Computed values

rock-salt lanthanum monoantimonide [No. 225] | PBE+D3 | lattice parameter along the a axis 6.466 Å; vs observed: a = 6.47 Å (rock-salt)
W10O29 [No. 10] | rev-vdW-DF2 | lattice parameter along the a axis 12.120 Å | unit-cell edge length b 3.798 Å | c-axis lattice parameter 23.774 Å | angle β between lattice vectors a and c 94.43 deg; vs observed: a = 12.08, b = 3.782, c = 23.62 Å (polycrystal, powder X-ray diffraction, on the paper's own axes)
indium(III) hydroxide [No. 148] | HSE | lattice parameter along the a axis 11.334 Å | c-axis lattice parameter 6.869 Å
rhodium monogermanide [No. 62] | LAK | lattice parameter along the a axis 5.754 Å | unit-cell edge length b 3.324 Å | c-axis lattice parameter 6.567 Å; vs observed: a = 5.704, b = 3.215, c = 6.504 Å (orthorhombic MnP-type, Pnma setting, single crystal X-ray diffraction, on the paper's own axes)
pyrite-type silicon diphosphide [No. 205] | B3LYP | lattice parameter along the a axis 5.786 Å; vs observed: a = 5.691 Å (diffraction)
Co3O4 [Fd-3m] | r²SCAN | lattice parameter along the a axis 8.045 Å; vs observed: a = 8.083 Å (spinel)
monoclinic hafnium dioxide | GGA-PBEsol | lattice parameter along the a axis 5.096 Å | unit-cell edge length b 5.177 Å | c-axis lattice parameter 5.270 Å | angle β between lattice vectors a and c 99.62 deg; vs observed: a = 5.116, b = 5.172, c = 5.295 Å (on the paper's own axes)
thorium oxide sulfide [No. 129] | vdW-DF3-opt2 | lattice parameter along the a axis 3.960 Å | c-axis lattice parameter 6.751 Å; vs observed: a = 3.963, c = 6.747 Å (tetragonal)